When CaLu2ZrO6 (space group R3) is calculated with GGA-PBEsol, the theoretical Eg^dir is 4.412 eV.
In the lab, unstrained CdAl2Se4 (I-4) shows a band gap of 3.08 eV (13 K, optical energy gap). We ran r2SCAN+D3(BJ) on defect chalcopyrite CdAl2Se4 (space group I-4) (+1.6% biaxial strain in the (001) plane) and found that its theoretical Eg^dir is 2.548 eV.
We ran HSE06+D3 on alpha-CF4 (biaxially strained by +0.5% in the (001) plane) and found that its theoretical Eg^dir is 11.84 eV, its strain energy per atom is -0.072 meV atom⁻¹ and its average in-plane stress (tensile positive) is 0.085 GPa.
Measurements on Cu2HgSnS4 (I-42m) find a band gap of 0.83 eV (powder, UV/Vis/NIR diffuse reflectance). We ran TASK on stannite Cu2HgSnS4 and found that its theoretical Eg^dir is 0.339 eV.
In experiments on Al2O3 (R-3c), the Young's modulus is 370 GPa (ceramic, sintered). In experiments on Al2O3 (phase not stated), the shear modulus is 165 GPa (ceramic). In experiments on Al2O3 (α, R-3c), the band gap is 8.8 eV (300 K). We ran HSE on Al2O3 (space group P63/mmc) and found that its theoretical Eg^dir is 6.254 eV, its G_VRH is 124.4 GPa, its VRH Young's modulus is 317.5 GPa, its elastic modulus C11 is 406.9 GPa, its elastic modulus C12 is 232.7 GPa and its elastic modulus C13 is 110.7 GPa.
When MgSbF5 (space group P-1) (lattice fixed to that of MgAuF5) is calculated with GGA-PBEsol (remark: doubtful), the theoretical Eg^dir is 2.396 eV.
When SrCaLu4O8 (space group Amm2) is calculated with HSE, the theoretical Eg^dir is 4.868 eV.
We ran HISS on Lu2Ni2O7 (space group Fd-3m) and found that its theoretical Eg^dir is 2.411 eV, its harmonic average of the effective mass of holes over crystal directions is 0.686 m₀, its G_VRH is 145.6 GPa, its VRH Young's modulus is 363.9 GPa, its elastic modulus C11 is 419.9 GPa and its elastic modulus C12 is 153.4 GPa.
We ran HSEsol on Pb3Sb2O8 (space group C2/m) and found that its theoretical Eg^dir is 3.259 eV.
When C7H8N4S (space group P21) (pressure: 2 GPa) is calculated with GW (G0W0@r2SCAN), the theoretical Eg^dir is 4.768 eV.
When CO2 (space group Cmce) (at 0.5 GPa) is calculated with PBE0, the theoretical Eg^dir is 9.939 eV.
We ran HSE on RbBe4As3 (space group P4/mmm) (lattice fixed to that of CsBe4As3) and found that its theoretical Eg^dir is 1.508 eV and its harmonic average of the effective mass of holes over crystal directions is 0.277 m₀.
When PbHfS3 (space group R3c) (-2.4% biaxial strain in the (0001) plane, other dimensions held) is calculated with vdW-DF3-opt2, the theoretical Eg^dir is 1.252 eV.
We ran HSE06+D3(BJ) on TiZr3S4Se4 (space group P3m1) and found that its theoretical Eg^dir is 1.336 eV.
We ran HSE12 on Ba2HgSe2F2 (space group P-4m2) and found that its theoretical Eg^dir is 2.454 eV.
We ran HSE06+D3(BJ) on C6H6N2O2Te (space group P-1) (biaxially strained by +2% in the (001) plane) and found that its theoretical Eg^dir is 3.092 eV and its harmonic average of the effective mass of holes over crystal directions is 2.182 m₀.
When C8H6N2O2Se4 (space group P-1) is calculated with rVV10, the theoretical Eg^dir is 0.581 eV.
Experimentally, ZrS3 (ZrSe3 type, P21/m) has a smallest direct gap of 2.57 eV (single crystal, E perpendicular to b, optical absorption). We ran r2SCAN+D3(BJ) on ZrS3 (space group Cmcm) and found that its theoretical Eg^dir is 1.271 eV.
When SrGaSiH (space group P3m1) (-1.2% biaxial strain in the (10-10) plane) is calculated with GW (G0W0@HSE06), the theoretical Eg^dir is 1.809 eV.
When NaHf2N3 (space group P-3m1) is calculated with HSE, the theoretical Eg^dir is 3.820 eV.
We ran HSE on YGaI2Cl2 (space group P-1) (biaxially strained by +1% in the (001) plane) and found that its theoretical Eg^dir is 2.564 eV.
When La4NiO8 (space group Cmmm) (sheared by +4.5% between the [010] and [001] axes) is calculated with HSE, the theoretical Eg^dir is 2.323 eV.
We ran r2SCAN+D3(BJ) on In2SnSi3O11 (space group P1) and found that its theoretical Eg^dir is 2.894 eV.
We ran SCAN0 on Mg2Sn2P3As (space group C2) and found that its theoretical Eg^dir is 2.824 eV.
We ran vdW-DF-cx on ordered CdSe0.75Te0.25 (space group Cm) (biaxially strained by +2.4% in the (100) plane) and found that its theoretical Eg^dir is 0.477 eV.
When HAlSO5 (space group C2/c) is calculated with mBJ, the theoretical Eg^dir is 8.651 eV.
When C4F6 (space group R-3m) (pressure: 6 GPa) is calculated with M08-SO, the theoretical Eg^dir is 10.66 eV.
We ran HSE on HHgOF (space group Pmn21) and found that its theoretical Eg^dir is 1.815 eV.
We ran DFT-LDA on orthorhombic BeSiN2 ((010) biaxial strain, ε∥ = -1.5%, ε⊥ = 0) and found that its theoretical Eg^dir is 5.142 eV.
When Sn2HfF8 (space group C2/m) (biaxially strained by +1.5% in the (001) plane) is calculated with SCAN+rVV10 (remark: doubtful: it relaxed to a cell whose proportions differ from the given one's by over 8%), the theoretical Eg^dir is 4.423 eV.
In experiments on unstrained CuInTe2 (I-42d), the band gap is 1.06 eV. When CuInTe2 (space group Pmn21) (biaxially strained by -1.5% in the (001) plane) is calculated with HSE, the theoretical Eg^dir is 0.400 eV, the strain energy per atom is 2.529 meV atom⁻¹ and the average in-plane stress (tensile positive) is -0.886 GPa.
We ran PBEsol0 on Nb2MoO8 (space group Cmm2) and found that its theoretical Eg^dir is 3.628 eV and its median optical excitation energy is 7.473 eV.